Calculated properties

yttrium orthoaluminate (space group No. 74), under uniaxial strain of -3% in the [100] direction, other dimensions fixed by PBEsol → energy relative to the unstrained cell 11.51 meV/atom, uniaxial stress, positive in tension -12.64 GPa
Rb2TlI3 (space group No. 71), (001) biaxial strain, ε_∥ = +1.5%, ε_⊥ = 0 by evGW0@r²SCAN → calculated smallest direct gap 5.758 eV
BaIn2TeSe3 (space group C2) by r2SCAN → static dielectric constant 11
Sr4BiMoH4 (space group No. 65) by PBEsol (remark: doubtful: two programs disagree under PBEsol) → largest spin moment on one atom 4.085 μB
Mg2Cd4TeSSe4 (space group C2/m), -2.25% biaxial strain in the (001) plane by SevenNet-l3i5 (machine-learned potential) → energy relative to the unstrained cell 7.527 meV/atom, mean in-plane stress, positive in tension -2.356 GPa
VBrCl (space group No. 156) by mTASK (remark: not the ground state; doubtful) → mean electron effective mass 1.83 m_e
barium peroxide (space group No. 71) by r2SCAN → volume 18 Å³/atom; vs measured: BaO2 (I4/mmm): volume = 16.52 Å³/atom (diffraction)
ZnSnSSe (space group No. 166) by PET-MAD-S 1.6 (machine-learned potential) → bulk modulus 69 GPa
KGaSbH (space group No. 160) by r²SCANh → calculated band gap 1.8 eV
NaScCdF6 (space group P3) by HSE06 → lowest optical phonon at the zone centre (negative if imaginary) 55.62 cm⁻¹
H3BOF4 (space group P-1), at 1.5 GPa by r²SCAN+D3(BJ) → volume 8 Å³/atom; vs measured: H3BOF4 (P-1) at ambient pressure: volume = 9.84 Å³/atom (diffraction)
Na2Pd3 (space group Immm) by r2SCAN → volume 20 Å³/atom
TiNbSnC (space group No. 187) by r2SCAN → resistivity from phonons at 300 K (in the basal plane) 24.45 μΩ cm, resistivity from phonons at 300 K (along c) 78.98 μΩ cm, electron-phonon coupling constant λ 0.710, electrons' mean free path at 300 K 4.423 nm
Pb7S3Se4 (space group R3m) by PBEsol → formation energy -0.5 eV/atom
Hf2SnTe3H6 (space group No. 8) by PBEsol → density 8.333 g/cm³, mean distance to the nearest neighbour 2.154 Å, lattice constant a 6.236 Å, lattice constant b 10.80 Å, lattice constant c 5.497 Å, β of the conventional cell 111.5 °
BaCu2AsP (space group No. 107) by PBEsol → density of states within about 0.2 eV of the Fermi level 0.481 states/eV per atom, Drude plasma energy (mean over directions) 4.454 eV, Drude plasma energy (in the basal plane) 4.768 eV, Drude plasma energy (along c) 3.747 eV, resistivity times mean free path, ρλ (mean over directions) 13.83 10⁻¹⁶ Ω m², resistivity times mean free path, ρλ (in the basal plane) 12.22 10⁻¹⁶ Ω m²
BaLaNi2P2 (space group No. 164), lattice fixed to that of BaLaNi2As2 by PBEsol → lowest optical phonon at the zone centre (negative if imaginary) 66.16 cm⁻¹
Nb3IrNi2 (space group No. 123) by r2SCAN → formation energy -0.3 eV/atom
YScCS (space group No. 187) by PET-OMAD-S (machine-learned potential) → lowest optical phonon at the zone centre (negative if imaginary) 83.96 cm⁻¹
Sr2PtZn (space group No. 38) by r2SCAN → phonon-limited resistivity at 300 K 21 μΩ cm
IrCuIn4 (space group No. 123) by r2SCAN → lattice constant a 4.481 Å, lattice constant c 6.316 Å, density 9.363 g/cm³, mean distance to the nearest neighbour 2.740 Å
SiO2 (space group C2) by HSE06 → lowest optical phonon at the zone centre (negative if imaginary) 32.34 cm⁻¹
RbBC (space group No. 194) by vdW-DF3-opt1 → lowest optical phonon at the zone centre (negative if imaginary) 66.40 cm⁻¹
Ti3Te (space group No. 221) by MS0 → volume 18 Å³/atom